DFT results

DFT-r2SCAN predicts that NiZr6N4 (space group Cmcm) has a volume of 13.9 Å³ per atom.
r²SCAN+rVV10 predicts that KAg2SnCl8 (space group P-1) has a volume of 25.6 Å³ per atom.
DFT-r2SCAN predicts that KCON5 (space group P21/c) has a volume of 13.1 Å³ per atom.
DFT-r2SCAN gives Ni5Ga2Sn (space group I4/mmm) a volume of 12.3 Å³ per atom.
DFT-r2SCAN gives BaAuGe3 (space group I4mm) a volume of 22.7 Å³ per atom.
DFT-r2SCAN gives PtIrNiHf (space group Pmmm) a volume of 14.8 Å³ per atom.
DFT-r2SCAN predicts that PdMg₃ (space group Cmcm) has a volume of 19.7 Å³ per atom. Measurements on PdMg3 (P63cm) find a volume of 19.39 Å³/atom (293 K, diffraction).
DFT-r2SCAN predicts that Al₂Pd₉Ti (space group P4/mmm) has a volume of 14.6 Å³ per atom.
r²SCAN+rVV10 predicts that VS₂ (vanadium disulfide) (space group P6₃/mmc) has a volume of 17.5 Å³ per atom.
DFT-r2SCAN gives Pd₂V₃ (space group I4/mmm) a volume of 14.1 Å³ per atom.
r²SCAN+U predicts that Cs2NaTiF6 (space group C2/m) has a volume of 17.3 Å³ per atom. Measurements on Cs2NaTiF6 (P-3m1) find a volume of 17.47 Å³/atom (diffraction).
DFT-r2SCAN gives GaIr₅Ti₂B₂ (space group P4/mbm) a volume of 12.9 Å³ per atom.
DFT-r2SCAN gives Np₃MnN₆ (space group Cmc2₁) a volume of 13.5 Å³ per atom.
DFT-r2SCAN predicts that Rh₉Fe₂Cr (space group P4/mmm) has a volume of 13.5 Å³ per atom.
r²SCAN+rVV10 predicts that RbAg2Cl3 (space group Immm) has a volume of 25.7 Å³ per atom.
DFT-r2SCAN predicts that SnInNa (space group P6₃mc) has a volume of 26.8 Å³ per atom.
DFT-r2SCAN predicts that Ga₃CuPt₄Ba₂ (space group P-4m2) has a volume of 20.6 Å³ per atom.
DFT-r2SCAN predicts that Pt₁₄NiSb (space group Cmmm) has a volume of 15.5 Å³ per atom.
DFT-r2SCAN predicts that AlPd₄La₂Ge₃ (space group P-4m2) has a volume of 19.4 Å³ per atom.
r²SCAN+rVV10 gives NdCs₃Cl₆ (space group Pbcm) a volume of 35.5 Å³ per atom. Experiment gives it a volume of 36.60 Å³/atom (diffraction).
DFT-r2SCAN predicts that AuPd₆Hf₂ (space group C2/m) has a volume of 16.1 Å³ per atom.
r²SCAN+rVV10 gives AuSb₃ (space group Cmmm) a volume of 25.4 Å³ per atom. When AuSb3 (Im-3m) is measured, the volume is 28.09 Å³/atom (diffraction).
DFT-r2SCAN gives YCN₂F (space group Cmcm) a volume of 11.8 Å³ per atom.
DFT-r2SCAN predicts that Ti5Ta2Nb5 (space group C2/m) has a volume of 17.7 Å³ per atom.
DFT-r2SCAN predicts that Sn₂Al₂Ca (space group P-3m1) has a volume of 26.3 Å³ per atom.
DFT-r2SCAN predicts that Pt₄MgSr (space group F-43m) has a volume of 18.6 Å³ per atom.
DFT-r2SCAN predicts that RhCaSbO₆ (space group P-31c) has a volume of 13.0 Å³ per atom.
DFT-r2SCAN predicts that Zn₄Mg₈Ca (space group I4/mmm) has a volume of 20.2 Å³ per atom.
DFT-r2SCAN gives Ni₅As₄ (space group C2/m) a volume of 14.4 Å³ per atom.
r²SCAN+rVV10 gives GaNb4Te8 (space group R3m) a volume of 27.0 Å³ per atom.
r²SCAN+rVV10 gives RaCsPSe₄ (space group P2₁/m) a volume of 33.7 Å³ per atom.
DFT-r2SCAN predicts that RhRu₅Ti₆ (space group Immm) has a volume of 14.4 Å³ per atom.